First-principles data

r²SCAN predicts that MgCdZnS3 [No. 8] has a unit cell dimension a of 13.23 Å, a b lattice parameter of 3.973 Å, a cell length c of 5.657 Å, a density ρ of 3.683 g/cm^3, a mean nearest-neighbour (NN) spacing of 2.391 Å and an angle β between the conventional lattice vectors a and c of 115.3 °.
r²SCAN gives Ba2LaNbO6 [No. 148] (+0.8% equibiaxial strain in (0001)) a unit cell dimension a of 6.208 Å, a cell length c of 14.68 Å, a density ρ of 6.126 g/cm^3, a mean nearest-neighbour (NN) spacing of 2.193 Å, a minimum first-shell coordination distance d_min of Nb of 2.009 Å and a largest Nb–ligand distance in the first coordination shell of 2.009 Å.
HSE06 predicts that CuAu-type copper indium sulfide (+1% equibiaxial strain in (001)) has a unit cell dimension a of 3.988 Å, a cell length c of 5.452 Å, a density ρ of 4.644 g/cm^3, a mean nearest-neighbour (NN) spacing of 2.384 Å, a minimum first-shell coordination distance d_min of Cu of 2.350 Å and a largest Cu–ligand distance in the first coordination shell of 2.350 Å. In experiments on unstrained CuInS2 (chalcopyrite, I-42d), the density is 4.75 g/cm³. In experiments on unstrained CuInS2 (P-4m2), a = 3.932, c = 5.498 Å (single crystal, single-crystal X-ray diffraction).
r²SCAN predicts that PbHgSSe [P3m1] has a unit cell dimension a of 4.289 Å, a cell length c of 7.176 Å, a density ρ of 7.535 g/cm^3 and a mean nearest-neighbour (NN) spacing of 2.641 Å.
r²SCAN predicts that TaVGa2 [No. 38] (-0.8% equibiaxial strain in (001)) has a unit cell dimension a of 3.695 Å, a b lattice parameter of 3.293 Å, a cell length c of 9.991 Å, a density ρ of 10.14 g/cm^3, a mean nearest-neighbour (NN) spacing of 2.486 Å and a minimum first-shell coordination distance d_min of V of 2.585 Å.
r²SCAN predicts that GaAl2As3 [No. 119] has a unit cell dimension a of 4.016 Å, a cell length c of 16.99 Å, a density ρ of 4.223 g/cm^3, a mean nearest-neighbour (NN) spacing of 2.455 Å, a minimum first-shell coordination distance d_min of Ga of 2.459 Å and a largest Ga–ligand distance in the first coordination shell of 2.459 Å.
r2SCAN+D3(BJ) gives La2InSbTe6 [No. 8] a unit cell dimension a of 21.47 Å, a b lattice parameter of 4.412 Å, a cell length c of 7.863 Å, a density ρ of 5.757 g/cm^3, a mean nearest-neighbour (NN) spacing of 2.990 Å and an angle β between the conventional lattice vectors a and c of 97.55 °.
r²SCAN gives La4Ga2Si3Ge3 [No. 5] a unit cell dimension a of 6.247 Å, a b lattice parameter of 14.13 Å, a cell length c of 6.245 Å, a density ρ of 6.011 g/cm^3, a mean nearest-neighbour (NN) spacing of 2.647 Å and an angle β between the conventional lattice vectors a and c of 91.31 °.